DFT results

We ran DFT (PBEsol) on In$_2$Al$_2$N$_2$PAs in Pmm2, No. 25 (+2% isotropic strain within the (100) plane) and found that its min. optical phonon freq. at Γ (imag. as negative) is 82.17 cm-1.
When Ta2O5 in Pmmn is calculated with r2SCAN+D3(BJ), the V/N is 13.7 Å³ per atom. In experiments on Ta2O5 (Pmmm), the volume is 12.73 Å³/atom (diffraction).
When Mo$_5$Ta in P4/mmm, No. 123 is calculated with r2SCAN meta-GGA, the phonon-limited in-plane resistivity ρ$_{ab}$ at 300 K is 5.416 μΩ cm, the ρ$_{ph}$(300 K) along c is 6.039 μΩ cm, the electron-phonon interaction constant lambda is 0.296 and the electron mean free path at 300 K is 15.98 nm.
We ran DFT (PBEsol) on CdRb$_2$Br$_4$ in I4/mmm, No. 139 and found that its electron effective mass m* is 0.42 m0.
We ran HSE06 hybrid DFT on CdRh2In in Fm-3m and found that its density of states within about 0.2 eV of the Fermi energy is 0.291 states/eV per atom and its average Fermi velocity is 7.600 10⁵ m/s.
When SrBa$_2$B$_2$O$_6$ in R-3m, No. 166 is calculated with DFT-LDA (remark: without LO-TO splitting), the ω$_{max}$(Γ) is 1243 cm-1.
When ordered Hg$_{0.4}$Zn$_{0.6}$S in R3m, No. 160 is calculated with PBE0, the V/N is 22.2 Å³ per atom.
When Mg4Cu3AgAl4 in P2/m is calculated with SevenNet-0 (machine-learned potential), the bulk modulus B is 76 GPa.
We ran DFT (PBEsol) on CdBa$_2$B$_2$O$_6$ in C2/m, No. 12 and found that its V/N is 13.4 Å³ per atom.
When AgCuGeS$_2$Te in Cm, No. 8 (+1.5% isotropic strain within the (010) plane) is calculated with DFT (PBEsol), the energy difference ΔE with respect to the unstrained lattice is 3.481 meV/atom and the average in-plane stress (tensile positive) is 1.672 GPa.
When Ag$_3$Li$_3$Sb$_2$O$_8$ in R3, No. 146 is calculated with WC, the computed band-gap energy is 0.00 eV.
When TiRuHf$_2$O$_8$ in Cmmm, No. 65 (at the lattice parameters of Hf$_2$ZrTiO$_8$) is calculated with N12, the density of states within about 0.4 eV of the Fermi energy is 0.286 states/eV per atom, the spin polarization near E$_F$ is -91.83 % and the largest single-site spin moment (m$_{max}$) is 1.407 μB.
We ran r2SCAN meta-GGA on Sc2ZrPd2Pt in Immm and found that its cell length a is 3.406 Å, its b-axis lattice constant is 4.395 Å, its unit-cell edge length c is 15.02 Å, its volumetric mass density is 8.703 g/cm3, its ⟨d$_{NN}$⟩ is 2.743 Å and its mean Pt–neighbor distance (9 nearest neighbors) is 2.945 Å.
When ordered CuIn$_{0.5}$Al$_{0.5}$Se$_{0.5}$S$_{1.5}$ in P1, No. 1 is calculated with r2SCAN+D3(BJ)-ATM, the electron effective mass m* is 0.18 m0.
When Mo$_2$NbSe$_2$Te$_4$ in P3m1, No. 156 (-4.5% isotropic strain within the (0001) plane) is calculated with DFT-LDA, the density of states within about 0.2 eV of the Fermi energy is 0.391 states/eV per atom.
We ran DFT (PBEsol) on Ag$_2$SbS$_3$ in Imm2, No. 44 and found that its min. optical phonon freq. at Γ (imag. as negative) is 34.63 cm-1.